formula	space group	case	method	remark	result	lab value
MoPAs	Cmc21	(010)-oriented surface, 11.6 Å thick film	DFT (LDA)	doubtful: it includes the strain energy of another functional's geometry	surface energy per unit area 1.43 J/m2	-
tetragonal PbO	-	ultrathin sheet, 3L	HSE06@PBE	-	theoretical bandgap energy 2.48 eV	bulk PbO (tetragonal, P4/nmm): band gap 1.9 eV (indirect)
B3PN2	Cmc21	-	GFN1-xTB (tight binding)	-	hole eff. mass (directional harmonic avg.) 0.910 m₀; Voigt–Reuss–Hill shear modulus 239.3 GPa; Young's modulus (Voigt–Reuss–Hill average) 556.9 GPa; frequency of the highest optical mode at Γ in the computed cell 970.9 cm^-1; alloy formation enthalpy from the P63mc parent compounds BN and BP 327.8 meV atom⁻¹; Poisson's ratio (Voigt–Reuss–Hill average) 0.163	-
Zn2GeSiN4	Pc	neutral Si-on-Ge antisite defect, supercell size: 32 atoms, reference: pure elements	SevenNet-l3i5 (machine-learned potential)	-	ΔEf -2.26 eV	-
orthorhombic CdSnO3	-	-	r2SCAN+D3(BJ)	-	theoretical Eg (direct) 1.337 eV	band gap 3.0 eV (powder)
MgZn5O6	P31m	-	PBEsol+D3	-	theoretical Eg (direct) 1.277 eV	-
ordered Hf0.25Ti0.75O2	P2	neutral Ti-site vacancy (site 3 of 3), supercell size: 24 atoms, reference: pure elements	DFT-PBEsol	-	ΔEf 16.23 eV	-
Na2TaNbO6	R3	-	DFT-PBEsol	doubtful	hole eff. mass (directional harmonic avg.) 3.359 m₀	-